Computed values

Measurements on PrScO3 (Pnma) find a band gap of 4.74 eV. According to G0W0@PBE, perovskite praseodymium scandate (structure from r2SCAN relaxation) (remark: 4f levels left out) has a calculated bandgap of 6.7 eV.
In experiments on SnNb2O6 (C2/c), the volume is 12.87 Å³/atom (diffraction). At the optB88-vdW level, SnNb2O6 (tin niobate) (C2/c) shows an atomic volume of 13 Å^3/atom.